Simulation summary

We ran PBEsol on RuCuGa2 (P4/mmm) and found that its volume is 13.3 Å³ per atom.
We ran r2SCAN+rVV10 on Al_Mg (13-fold site) in CoMg6Sn2 (P-62m) (1 in 18) (remark: doubtful) and found that its substitution energy is 0.22 eV.
We ran r2SCAN+D3(BJ)-ATM on Y3CuO (Cmcm) and found that its density of states within about 0.4 eV of the Fermi level is 0.744 states/eV per atom.
When the (100) face of AuY (Cmcm) (5.5 Å film) is calculated with PBEsol, the work function is 3.47 eV.
When Vac_Y^{0} (site 1 of 2) in AlN6Sc3Y2 (C2) (48-atom cell) is calculated with r2SCAN+D3(BJ) (remark: doubtful: the moment doesn't fit the electron count, so bands are partly filled on this k-mesh), the net spin moment of the cell is 1.593 μB and the largest spin moment on one atom is 0.491 μB.
We ran r2SCAN+SOC on Pd3AuZn4 (P4/mmm) and found that its density of states within about 0.2 eV of the Fermi level is 0.276 states/eV per atom.
We ran r2SCAN+rVV10 on Vac_O^{0} (site 4 of 6) in O8Ti3W (Pmm2) (24-atom cell) and found that its net spin moment of the cell is 0.000 μB and its largest spin moment on one atom is 0.000 μB.
When S substituting for O (site 1 of 4) in Sc2PbZrO6 (Pmn21) (1 in 24) is calculated with vdW-DF-C09 (remark: doubtful: it includes the strain energy of another functional's geometry), the substitution energy is 3.63 eV.
We ran PBEsol on β-Li3TaO4 (C2/c) and found that its calculated widest gap near the Fermi level is 4.509 eV and its calculated gap between filled and empty levels is 4.509 eV. Experiment gives it a smallest direct gap of 4.85 eV (diffuse reflectance).
When a (100)-oriented film of Nb8Ta (about 10 Å thick) is calculated with optPBE-vdW, the work function is 3.87 eV.
When Sc6Te4S (C2/m) is calculated with r2SCAN+SOC, the density of states within about 0.4 eV of the Fermi level is 0.527 states/eV per atom.
We ran HSE06 on Pd2Pt3 (I4/mmm) (remark: doubtful: it includes the strain energy of another functional's geometry) and found that its energy of formation is -0.03 eV per atom.